First-principles data

In the lab, LuCo3B2 (P6/mmm) shows a = 4.959, c = 3.035 Å (diffraction). Within LAK, LuCo3B2 [P6/mmm] is found to have a cell length a of 5.051 Å and a cell parameter along the c axis of 2.977 Å.
In experiments on GaP (F-43m), a = 5.45 Å (cubic, 298 K). zincblende GaP [F-43m] was studied in r2SCAN, where its cell length a equals 5.455 Å.
chalcopyrite CuAlS2 [I-42d] was studied in SCAN, where its ΔEf equals -0.98 eV per atom.
In experiments on CoSb3 (Im-3), the highest zone-centre phonon is 275 cm⁻¹ (infrared reflectivity). CoSb3 [Im-3] was studied in BLYP (remark: without LO-TO splitting), where its maximum zone-center phonon frequency (no LO-TO splitting) equals 225 cm^-1.
In the lab, Bi2Ga4O9 (Pbam) shows a = 7.93, b = 8.305, c = 5.898 Å (300 K, diffraction, on the paper's own axes). Within revTPSS, mullite-type Bi2Ga4O9 is found to have a cell length a of 7.953 Å, a lattice constant b of 8.375 Å and a cell parameter along the c axis of 5.950 Å.
Within HISS, O1 U1 [Fm-3m] (DFT+U geometry obtained with the r2SCAN functional) is found to have a computed VBM–CBM gap of 0.00 eV.
Within B3LYP, Cs2SnI6 double perovskite is found to have a highest Γ-point phonon frequency including LO-TO splitting of 162 cm^-1.
Experimentally, K (Im-3m) has a C44 of 1.9 GPa (cubic, single crystal, 298 K, adiabatic). body-centered cubic K was studied in revPBE, where its second-order elastic constant C33 equals 3.6 GPa, its second-order elastic constant C44 equals 2.5 GPa and its second-order elastic constant C66 equals 2.5 GPa.